Simulation summary

Formula; Space group; System; Method; Remark; Result; lab value
Cs2AgSbCl6 double perovskite; Fm-3m; +3.6% biaxial strain in the (111) plane; r²SCAN; -; "directionally averaged hole effective mass (harmonic mean) 0.439 m_e; strain-induced change in total energy 8.659 meV atom⁻¹; ⟨σ_∥⟩ (tension positive) 1.301 GPa"; -
Li₈Te₃O; Pm3̄m, No. 221; -; GGA-PBE; -; "directionally averaged hole effective mass (harmonic mean) 0.639 m_e; highest zone-center phonon frequency of the computed cell 478.6 1/cm"; -
silver hydrogen fluoride (AgHF₂); R3̄m, No. 166; -; GGA-PBEsol; doubtful; "directionally averaged hole effective mass (harmonic mean) 5.124 m_e; polycrystalline transverse sound velocity 0.821 km s⁻¹; θ_D from elastic constants 116.3 K"; -
ordered Sc₀.₂₅Al₀.₅Ga₀.₂₅N; R3̄m, No. 166; -; GGA-PBEsol; -; directionally averaged hole effective mass (harmonic mean) 0.690 m_e; -
Li₈SeO₃; Pm3̄m, No. 221; -; r²SCAN; doubtful; directionally averaged hole effective mass (harmonic mean) 0.961 m_e; -
AlBN₂; R3m, No. 160; +3% biaxial strain in the (0001) plane; GGA-PBEsol; doubtful; directionally averaged hole effective mass (harmonic mean) 0.742 m_e; -
antifluorite Rb2S; Fm-3m; +0.8% biaxial strain in the (001) plane; GGA-PBE; doubtful; directionally averaged hole effective mass (harmonic mean) 2.941 m_e; -
anatase titania; I4₁/amd, No. 141; -1% biaxial strain in the (001) plane; GGA-PBE; -; "directionally averaged hole effective mass (harmonic mean) 1.534 m_e; strain-induced change in total energy 2.012 meV atom⁻¹; ⟨σ_∥⟩ (tension positive) -2.589 GPa"; unstrained TiO2 (anatase, I41/amd): hole mass 0.8 m_e (298 K)
zinc-blende CdTe; F-43m; +3.6% biaxial strain in the (001) plane, other dimensions held; r²SCAN; -; "directionally averaged hole effective mass (harmonic mean) 0.186 m_e; strain-induced change in total energy 21.18 meV atom⁻¹; ⟨σ_∥⟩ (tension positive) 2.664 GPa"; unstrained CdTe (zincblende, F-43m): hole mass 0.66 m_e (77 K)
BaAlGeH; P3m1, No. 156; -2% biaxial strain in the (0001) plane; GGA-PBEsol; doubtful; directionally averaged hole effective mass (harmonic mean) 0.242 m_e; -
InAl₂As₃; P3m1, No. 156; -; LAK; -; directionally averaged hole effective mass (harmonic mean) 0.243 m_e; -
cubic barium fluoride; -; at 7.5 GPa; GGA-PBE; doubtful; directionally averaged hole effective mass (harmonic mean) 3.511 m_e; -
CaHgZnTe3; P3m1; -; GGA-PBEsol; -; directionally averaged hole effective mass (harmonic mean) 0.279 m_e; -
Mg₄H₅F₃; Imm2, No. 44; -; GGA-PBE; -; "directionally averaged hole effective mass (harmonic mean) 1.353 m_e; mixing energy relative to MgF₂ and MgH₂ in the P42/mnm structure 21.50 meV atom⁻¹"; -
zinc-blende ZnS; F-43m; +1% uniaxial strain along [110]; PBE+D4+U; -; "directionally averaged hole effective mass (harmonic mean) 0.405 m_e; strain-induced change in total energy 0.469 meV atom⁻¹; uniaxial stress (+ tensile, − compressive) 0.930 GPa"; unstrained ZnS (zincblende, F-43m): hole mass 0.59 m_e (300 K)
RbO; P6₃/mmc, No. 194; -; GLLB-SC; doubtful; directionally averaged hole effective mass (harmonic mean) 3.321 m_e; -
wurtzite boron phosphide; -; at 8 GPa; GGA-PBEsol; -; "directionally averaged hole effective mass (harmonic mean) 0.367 m_e; isotropic shear modulus μ (Hill approximation) 172.8 GPa; polycrystalline Young's modulus (Hill) 402.2 GPa; single-crystal elastic constant C11 458.2 GPa; single-crystal elastic constant C12 86.67 GPa"; BP (F-43m) at ambient pressure: shear modulus 157 GPa (polycrystal, derived from nanoindentation modulus and X-ray bulk modulus), Young's modulus 324 GPa
CuAu-ordered Ga₀.₅Al₀.₅N; -; -; MS2; -; directionally averaged hole effective mass (harmonic mean) 0.489 m_e; -
CdZnS2; P-4m2; -; BLYP; -; directionally averaged hole effective mass (harmonic mean) 0.315 m_e; -
chalcopyrite lithium gallium telluride; -; at 1 GPa; LDA; -; directionally averaged hole effective mass (harmonic mean) 0.318 m_e; -
magnesium orthosilicate (Mg₂SiO₄); Fd3̄m, No. 227; +2.4% uniaxial strain along [001]; GGA-PBEsol; doubtful; directionally averaged hole effective mass (harmonic mean) 4.670 m_e; -
lead(II) chloride (PbCl₂); Fm3̄m, No. 225; on the lattice of BaCl2; rSCAN; doubtful; directionally averaged hole effective mass (harmonic mean) 1.874 m_e; -
YGaN₂; P4̄m2, No. 115; -; LDA; -; directionally averaged hole effective mass (harmonic mean) 1.389 m_e; -
AlB₂N₂P; I4̄m2, No. 119; -; GGA-PBE; -; "directionally averaged hole effective mass (harmonic mean) 0.393 m_e; isotropic shear modulus μ (Hill approximation) 163.7 GPa; polycrystalline Young's modulus (Hill) 388.7 GPa; single-crystal elastic constant C11 457.0 GPa; single-crystal elastic constant C12 28.99 GPa"; -
LiBaAs; P6̄m2, No. 187; at 1.5 GPa; GGA-PBEsol; -; directionally averaged hole effective mass (harmonic mean) 0.124 m_e; -
NaNSiO; R3m, No. 160; -; r²SCAN; doubtful: the gap is so narrow that the bands may be inverted; directionally averaged hole effective mass (harmonic mean) 1.057 m_e; -
CdCl2-type cadmium(II) bromide; R3̄m, No. 166; +3% uniaxial strain along [11-20]; LDA; doubtful; directionally averaged hole effective mass (harmonic mean) 1.084 m_e; -
B₂NP; P3m1, No. 156; +0.75% biaxial strain in the (0001) plane; r²SCAN; -; directionally averaged hole effective mass (harmonic mean) 0.308 m_e; -
alpha-aluminium fluoride; -; on the lattice of GaF3; GLLB-SC; doubtful; directionally averaged hole effective mass (harmonic mean) 1.244 m_e; -
B3 beryllium sulphide; -; +0.8% uniaxial strain along [111]; GGA-PBEsol; -; "directionally averaged hole effective mass (harmonic mean) 0.463 m_e; strain-induced change in total energy 0.442 meV atom⁻¹; uniaxial stress (+ tensile, − compressive) 1.516 GPa"; -
GaAl₂N₃; I4/mmm, No. 139; -2.25% biaxial strain in the (100) plane, other dimensions held; GGA-PBEsol; doubtful; directionally averaged hole effective mass (harmonic mean) 0.698 m_e; -
antifluorite Li2Se; Fm-3m; +1% biaxial strain in the (001) plane; PBE+SOC; -; directionally averaged hole effective mass (harmonic mean) 0.567 m_e; -